Computed values

Zr2HfS3Se3 (P3m1, No. 156), lattice parameters set to TiZr2S3Se3 values; MN12-SX; calculated minimum direct band gap 2.134 eV
SrBa2O3 (Immm, No. 71); DD-r2SCANH; calculated minimum direct band gap 4.626 eV
SnHfGe2O8 (Cmmm, No. 65); DFT (LDA); calculated minimum direct band gap 1.837 eV
AlIrF6 (R-3, No. 148); vdW-DF2; calculated minimum direct band gap 2.056 eV
beryllium selenide (P-3m1, No. 164), lattice parameters set to BeS values; r2SCAN+rVV10; calculated minimum direct band gap 4.599 eV; vs experiment: unstrained BeSe (zincblende, F-43m): smallest direct gap 5.5 eV (direct gap at zone centre)
chalcopyrite copper gallium disulfide, under biaxial strain of +1.5% in the (001) plane, other dimensions fixed; evGW0@PBEsol; calculated minimum direct band gap 1.710 eV; vs experiment: unstrained CuGaS2 (chalcopyrite, I-42d): band gap 2.43 eV (300 K)
cadmium(II) telluride (P3m1, No. 156); hybrid DFT (HSE06); calculated minimum direct band gap 1.631 eV; vs experiment: CdTe (F-43m): band gap 1.45 eV (298 K)
YIn2ScN4 (R3m, No. 160); DD-RSH-CAM; calculated minimum direct band gap 2.485 eV
Sr2BiSbO6 (R-3); hybrid DFT (HSE06); calculated minimum direct band gap 4.095 eV
ordered Cs0.5K0.5LiTe (P4mm, No. 99); DD-RSH-CAM; calculated minimum direct band gap 3.537 eV
Cd3Hg3SeTe5 (Pmm2); hybrid DFT (HSE06); calculated minimum direct band gap 0.604 eV
Rb2SeBr4 (I4/mmm, No. 139), under biaxial strain of +2% in the (110) plane, other dimensions fixed; GW (G₀W₀@PBE); calculated minimum direct band gap 3.960 eV
AlGaInSb3 (P3m1, No. 156); r2SCAN0; calculated minimum direct band gap 1.360 eV
KRb2I3 (P-3m1, No. 164); DFT (PBEsol); calculated minimum direct band gap 3.796 eV
AlIn2As3 (C2221, No. 20); mTASK; calculated minimum direct band gap 1.640 eV
P2S (P21/m, No. 11); DFT (LDA); calculated minimum direct band gap 0.420 eV
AuAg3Se2 (R-3m, No. 166); DFT (r2SCAN); calculated minimum direct band gap 1.701 eV; vs experiment: AuAg3Se2 (I4132): band gap 0.9 eV (powder, diffuse reflectance)
Si7C (I-42m), at 5 GPa; vdW-DF2; calculated minimum direct band gap 0.768 eV
Ag2InAlS2Se2 (P1); GW (G₀W₀@PBEsol); calculated minimum direct band gap 1.695 eV
BiCa2IO6 (R3, No. 146); hybrid DFT (HSE06); calculated minimum direct band gap 2.980 eV
AgCd2InS4 (I-42m), at 6 GPa; evGW0@PBEsol; calculated minimum direct band gap 1.708 eV
BeCdSi2As4 (I-4), -0.75% uniaxial strain along [001]; hybrid DFT (HSE06); calculated minimum direct band gap 1.834 eV; strain-induced change in total energy 0.322 meV atom⁻¹; longitudinal stress in uniaxial tension (+) or compression (−) -0.638 GPa
PbTl2Cl6 (P-3m1, No. 164); HISS+SOC; calculated minimum direct band gap 3.381 eV; second-order elastic constant C11 22.68 GPa; second-order elastic constant C12 7.99 GPa; second-order elastic constant C13 -0.49 GPa; second-order elastic constant C33 3.04 GPa; second-order elastic constant C44 -0.24 GPa
ordered MgAs0.5P3.5 (P1, No. 1), biaxially strained by -1% in the (001) plane; TASK; calculated minimum direct band gap 1.098 eV
TaRbSCl4 (C2, No. 5), biaxially strained by +2% in the (010) plane; PBEsol+SOC; calculated minimum direct band gap 2.389 eV
GaY5N6 (P2/m, No. 10); TASK; calculated minimum direct band gap 1.412 eV
IrCsRb2Cl6 (I4/m, No. 87); DFT (LDA); calculated minimum direct band gap 2.131 eV
BiAlSr2O6 (I4/m, No. 87); hybrid DFT (HSE06); calculated minimum direct band gap 2.486 eV
ordered Mg0.4Cd0.2Zn0.4Se (R3m, No. 160); hybrid DFT (HSE06); calculated minimum direct band gap 2.275 eV; directional harmonic mean hole mass ⟨1/m_h*⟩⁻¹ 0.485 m₀
InGaTe3 (P21/m); r2SCAN+rVV10; calculated minimum direct band gap 0.434 eV
InRbF2Cl2 (P4/mmm, No. 123); PBEsol+D3; calculated minimum direct band gap 3.274 eV
tetragonal potassium azide (I4/mcm, No. 140); HISS+SOC; calculated minimum direct band gap 6.074 eV